[DFT-PBEsol] CuTe2Se2 (C2/c): calculated VBM–CBM gap = 0.0 eV
[HISS] Ag₃AsS₄ (100) (Pmn2₁, No. 31), 11.6 Å thick layer: calculated VBM–CBM gap = 2.8 eV
[r2SCAN+rVV10] CsVSSe₂ (P1̄, No. 2): calculated VBM–CBM gap = 0.3 eV
[DFT-PBEsol] LaCuZnGa₂ (100) (I4̄m2, No. 119), 6.4 Å thick layer: calculated VBM–CBM gap = 0.0 eV
[DFT-HSE06] MgIn₈ (001) (I4/mmm, No. 139), 9.8 Å thick layer: calculated VBM–CBM gap = 0.0 eV
[DFT-HSE06] Pt₃CuAl₆ (112̄0) (P3m1, No. 156), 8.4 Å thick layer: calculated VBM–CBM gap = 0.0 eV
[DFT-PBEsol] Pd₅Te (C2/m, No. 12): calculated VBM–CBM gap = 0.0 eV; vs lab value: Pd5Te (phase not stated): band gap = 0 eV (a metal, no gap)
[DFT-HSE06] Cd₅HgO₆ (010) (C2/m, No. 12), 15.0 Å thick layer: calculated VBM–CBM gap = 0.0 eV
[HSE12s] La₅AgZn₄ (P4/mmm, No. 123): calculated VBM–CBM gap = 0.0 eV
[DFT-HSE06] TaO₂ (001) (P2₁/c, No. 14), 5.1 Å thick layer: calculated VBM–CBM gap = 1.6 eV; vs lab value: TaO2 (P42/mnm): band gap = 0.3 eV (film, spectroscopic ellipsometry)
[r2SCAN+rVV10] Zr₃CoAl₃Sn₂ (P6̄2m, No. 189): calculated VBM–CBM gap = 0.0 eV
[WC] TaRh (100) (Pmma, No. 51), 13.6 Å thick layer: calculated VBM–CBM gap = 0.0 eV; vs lab value: bulk TaRh (phase not stated): band gap = 0 eV (a metal, no gap)
[HSEsol] Pt4NiAu (P4/mmm), (110) surface, 7.8 Å film: calculated VBM–CBM gap = 0.0 eV
[DFT-r2SCAN] Pt₂Se₃Te (P1, No. 1): calculated VBM–CBM gap = 0.0 eV
[DFT-HSE06] Y2Se3 (Fddd): calculated VBM–CBM gap = 2.2 eV
[v2-sregTM] Y2Ni2Sn (Immm), (010) surface, 5.6 Å film: calculated VBM–CBM gap = 0.0 eV
[rVV10] CrPS₄ (C2/m, No. 12): calculated VBM–CBM gap = 0.6 eV; vs lab value: optical gap = 1.4 eV (optical absorption edge)
[DFT-r2SCAN] La₂ZnCd₂Ga₂ (Cm, No. 8): calculated VBM–CBM gap = 0.0 eV
[PBE0@PBE] Al₃PAs₂ (Imm2, No. 44): calculated VBM–CBM gap = 2.7 eV
[SCAN0] Sr₂TeSeV₄O₁₆ (C2/m, No. 12): calculated VBM–CBM gap = 3.3 eV
[DFT-HSE06] BaPtGa (P213): calculated VBM–CBM gap = 0.0 eV
[M06-SX] Cs₂N₃Cl (P4/mbm, No. 127): calculated VBM–CBM gap = 5.3 eV
[DFT-HSE06] Ta₂Nb₄CN₅ (C2/m, No. 12): calculated VBM–CBM gap = 0.0 eV
[r2SCAN+SOC] Pt₄S₃Se₃Te₂ (Cm, No. 8): calculated VBM–CBM gap = 0.0 eV
[rev-vdW-DF2] Ga2SeS (R3m), sheet, 3 layers: calculated VBM–CBM gap = 1.3 eV
[HISS+SOC] BaMgSi (010) (Pnma, No. 62), 7.1 Å thick layer: calculated VBM–CBM gap = 0.2 eV
[WC] VGeO₄ (I4₁md, No. 109): calculated VBM–CBM gap = 0.2 eV
[DFT-HSE06] MgAu₇Al₂ (I4/mmm, No. 139): calculated VBM–CBM gap = 0.0 eV
[DFT-r2SCAN] AlBN2 (Pc): calculated VBM–CBM gap = 3.3 eV
[DFT-HSE06] YZrB₄ (112̄0) (P6/mmm, No. 191), 4.8 Å thick layer: calculated VBM–CBM gap = 0.0 eV
[DFT (LDA)] V₄AlGa₅ (P1, No. 1): calculated VBM–CBM gap = 0.0 eV
[HISS] VPd₂ (C2/m, No. 12): calculated VBM–CBM gap = 0.0 eV